crystal, space group, case, functional, remark, result, measured
tetragonal Ta2WC3, "I4/mmm, #139", -, MACE-MPA-0 (machine-learned potential), -, G_Hill 189.7 GPa; E_Hill 491.4 GPa; elastic stiffness constant C11 649.7 GPa; elastic stiffness constant C12 326.9 GPa; elastic stiffness constant C13 224.4 GPa; elastic stiffness constant C33 746.0 GPa, -
(001)-oriented orthorhombic YNiAl3 surface, "Pnma, #62", film thickness 15.8 Å, HSE, -, density of electronic states g(E) within roughly 0.2 eV on either side of the Fermi level 0.329 states/eV per atom, -
Co3CuAl4, P2/m, "(110) surface, 9.2 Å film", HSE, -, calculated energy band gap 0.00 eV, -
monoclinic RuIr3, "C2/m, #12", -, DFT-LDA, -, density of electronic states g(E) within roughly 0.4 eV on either side of the Fermi level 0.921 states/eV per atom, -
monoclinic CdHg4Zn3Te8, "Cm, #8", "gold substituting for mercury (site 1 of 4), 1 out of 12", SevenNet-0 (machine-learned potential), -, substitution energy E_sub -0.01 eV, -
L12 Pd3Sn, -, "manganese substituting for palladium, 1 out of 24", HSE, doubtful, net spin magnetization integrated over the cell 5.011 μ_B, -
orthorhombic MgIrP, "Pnma, #62", "zinc substituting for magnesium, 1 out of 8", GGA-PBEsol, -, substitution energy E_sub 1.26 eV, -
Pt3In, I4/mmm, -, DFT-LDA, -, average volume per atom 15.8 A^3/atom, Pt3In (Pm-3m): volume 15.86 Å³/atom (diffraction)